{"compound": "tetragonal Hf2Nb4Ge6Sb5Te", "space_group": "P4/nmm", "method": "DFT-r2SCAN", "E_f [eV atom⁻¹]": -0.46}
{"compound": "monoclinic NaLiAl2O4", "space_group": "P2/m", "method": "DFT-HSE06", "computed minimum direct band gap [eV]": 7.55}
{"compound": "L12 YAl3", "space_group": "Pm-3m", "method": "DFT-r2SCAN", "rms group velocity of electrons at the Fermi energy [10⁵ m/s]": 9.87, "ħω_p,a [eV]": 5.98, "b-axis plasma energy ħω_p [eV]": 5.98, "c-axis plasma frequency [eV]": 5.98}
{"compound": "monoclinic CoAlO2(OH)2", "space_group": "Pm", "method": "r²SCAN+rVV10", "B_0 [GPa]": 146}
{"compound": "tetragonal TlCu16B15S32", "space_group": "P-4", "system": "(101) surface plane", "method": "DFT-r2SCAN", "remark": "may be polar", "specific surface energy [J/m²]": 0.34}
{"compound": "tetragonal CsSrRu4Ge2As2", "space_group": "P4/mmm", "system": "(001) surface plane", "method": "DFT-r2SCAN", "specific surface energy [J/m²]": 0.32}
{"compound": "NiPd3", "space_group": "P4/mmm", "system": "double counting: fixed, kelvin: 600", "method": "r²SCAN+DMFT at 600 K with a fixed double counting", "magnetic-ion character at the poorer band edge in DMFT, set to 0 if gapless or if a wide band determines the gap [%]": 0.00}
{"compound": "orthorhombic CaZr2O4", "space_group": "Cmcm", "method": "DFT-r2SCAN", "net magnetic moment μ [μB per atom]": 0.00}
{"compound": "kesterite-type Cu2ZnSnSe4", "method": "DFT-HSE06", "cell volume per atom [Å^3/atom]": 23.5, "experiment": "Cu2ZnSnSe4 (I-42m): volume = 22.93 Å³/atom (diffraction)"}
{"compound": "SrPt4P6", "space_group": "R-3", "method": "DFT-r2SCAN", "crystal density [g cm⁻³]": 9.13, "signed distance to the hull of all other phases (positive above) [meV per atom]": 20, "E_coh [eV atom⁻¹]": 4.99}
{"compound": "rhombohedral Zr2CS", "space_group": "R-3m", "method": "DFT-r2SCAN", "cell volume per atom [Å^3/atom]": 15.7, "experiment": "Zr2CS (P63/mmc): volume = 15.12 Å³/atom (diffraction)"}
{"compound": "tetragonal Ru2Nb3O10", "space_group": "P4_2/mnm", "method": "r²SCANh", "net magnetic moment μ [μB per atom]": 0.07}
{"compound": "GaGeSe4", "space_group": "I-42m", "system": "(110) surface", "method": "r²SCAN+rVV10", "specific surface energy [J/m²]": 0.25}
{"compound": "rhombohedral RuIr", "space_group": "R-3m", "method": "DFT-r2SCAN", "E_f [eV atom⁻¹]": -0.02}
{"compound": "monoclinic ZnSiO2(OH)2", "space_group": "C2", "method": "r²SCAN+D4", "net magnetic moment μ [μB per atom]": 0.00}
{"compound": "rhombohedral Ce2Os3Si", "space_group": "R-3m", "method": "DFT-r2SCAN", "E_f [eV atom⁻¹]": -0.41}